Formula & Space group & Case & Theory & Remark & Calculated optical gap [eV] & measured \\
\hline
Cl1 Na1 & - & r2SCAN-optimized structure & r2SCAN with independent particles and HSE06's gap, where absorption reaches 1 per μm & - & 6.56 & band gap = 9.0 eV \\
Cd1 Mo1 O6 Te1 & P-42₁m & cell and ions relaxed in r2SCAN+rVV10 & r2SCAN+rVV10 with independent particles and HSE06's gap, where absorption reaches 1 per μm & by direct transitions alone, 0.08 eV above the indirect gap & 4.41 & band gap = 3.59 eV (tetragonal) \\
Cs2NaBiCl6 & Fm-3m & on the r2SCAN+rVV10 structure & r2SCAN+rVV10 with independent particles and HSE06's gap, where absorption reaches 1 per μm & by direct transitions alone, 0.18 eV above the indirect gap & 4.87 & optical gap = 3.42 eV (UV-vis absorption) \\
perovskite KZnF₃ & Pm-3m & r2SCAN-optimized structure & r2SCAN with independent particles and G0W0's gap, where absorption reaches 1 per μm & by direct transitions alone, 1.88 eV above the indirect gap & 10.23 & - \\
B1 Br3 O7 Pb7 & C2/c & r2SCAN-optimized structure & G0W0 and the Bethe-Salpeter equation, for the lowest exciton, which may be dark or indirect & - & 3.10 & - \\
Ag1 I1 & F-43m & cell and ions relaxed in r2SCAN+rVV10 & r2SCAN with spin-orbit coupling, by independent particles and with the shift to HSE06's gap, where absorption reaches 1 per μm & - & 2.31 & band gap = 2.8 eV (zincblende) \\
orthorhombic YFeO₃ & Pnma & cell and ions relaxed in r2SCAN+U & r2SCAN+U with independent particles and HSE06's gap, where absorption reaches 1 per μm & - & 3.74 & band gap = 2.58 eV \\
2H-WSe2 & P63/mmc & on the r2SCAN+rVV10 structure & r2SCAN+rVV10 with independent particles and HSE06's gap, where absorption reaches 1 per μm & by direct transitions alone, 0.44 eV above the indirect gap & 1.94 & band gap = 1.2 eV (indirect) \\
B12 Ga3 I1 K3 S12 Sm1 & P6₃22 & r2SCAN-optimized structure & r2SCAN with independent particles and HSE06's gap, where absorption reaches 1 per μm & 4f levels left out & 3.58 & optical gap = 2.35 eV (diffuse reflectance) \\
cubic perovskite KMgF₃ & - & r2SCAN-optimized structure & r2SCAN with independent particles and HSE06's gap, where absorption reaches 1 per μm & by direct transitions alone, 0.30 eV above the indirect gap & 9.91 & - \\
defect chalcopyrite CdGa2S4 & I-4 & on the r2SCAN structure & G0W0 and the Wannier-Mott model, for the lowest exciton, which may be dark or indirect & with the binding by the Wannier–Mott model & 3.63 & band gap = 3.44 eV \\
orthorhombic LaInO₃ & - & r2SCAN-optimized structure & G0W0 and the Bethe-Salpeter equation, for the lowest exciton, which may be dark or indirect & - & 4.44 & - \\
Hg3 Te4 Tl2 & C2/c & cell and ions relaxed in r2SCAN+rVV10 & r2SCAN+rVV10 with independent particles and HSE06's gap, where absorption reaches 1 per μm & - & 1.61 & optical gap = 0.9 eV (at an unstated temperature) \\
orpiment (As₂S₃) & P2₁/c & cell and ions relaxed in r2SCAN+rVV10 & G0W0 and the Bethe-Salpeter equation, for the lowest exciton, which may be dark or indirect & estimated for the indirect exciton, with the direct one at 2.96 eV & 2.73 & band gap = 2.5 eV (monoclinic) \\
CuSO4·5H2O & P-1 & on the r2SCAN+rVV10 structure & r2SCAN+rVV10 with independent particles and HSE06's gap, where absorption reaches 1 per μm & - & 4.58 & - \\
rocksalt KI & - & cell and ions relaxed in r2SCAN+rVV10 & r2SCAN+rVV10 with independent particles and r2SCAN+rVV10's gap, where absorption reaches 1 per μm & - & 4.59 & band gap = 6.0 eV (rocksalt) \\
N8 Si5 Sr2 & Pmn2₁ & r2SCAN-optimized structure & G0W0 and the Bethe-Salpeter equation, for the lowest exciton, which may be dark or indirect & - & 4.61 & optical gap = 4.4 eV (approximate, reflection spectrum) \\
Ba3MgTa2O9 & P-3m1 & on the r2SCAN structure & r2SCAN with independent particles and HSE06's gap, where absorption reaches 1 per μm & by direct transitions alone, 0.34 eV above the indirect gap & 5.22 & - \\
Cu2 Rb1 S4 V1 & Ama2 & r2SCAN-optimized structure & r2SCAN with independent particles and HSE06's gap, where absorption reaches 1 per μm & by direct transitions alone, 0.12 eV above the indirect gap & 2.27 & band gap = 1.45 eV (optical measurement) \\
aragonite (CaCO₃) & - & r2SCAN-optimized structure & r2SCAN with independent particles and r2SCAN's gap, where absorption reaches 1 per μm & - & 5.74 & - \\
Ge1 Te4 Zr1 & Cmc2₁ & cell and ions relaxed in r2SCAN+rVV10 & r2SCAN+rVV10 with independent particles and HSE06's gap, where absorption reaches 1 per μm & by direct transitions alone, 0.36 eV above the indirect gap & 1.11 & band gap = 0.5 eV (photoresponse onset) \\
Ba1 Ga4 Se7 & Pc & cell and ions relaxed in r2SCAN+rVV10 & r2SCAN+rVV10 with independent particles and HSE06's gap, where absorption reaches 1 per μm & - & 2.79 & band gap = 2.64 eV \\
Ag1 Bi1 P2 Se6 & R-3 & cell and ions relaxed in r2SCAN+rVV10 & G0W0 and the Wannier-Mott model, for the lowest exciton, which may be dark or indirect & with the binding by the Wannier–Mott model & 2.18 & band gap = 1.44 eV (single crystal, optical transmission) \\
CaSiN2 & Pbca & on the r2SCAN structure & r2SCAN with independent particles and HSE06's gap, where absorption reaches 1 per μm & - & 4.89 & optical gap = 4.5 eV (at an unstated temperature, by diffuse reflectance) \\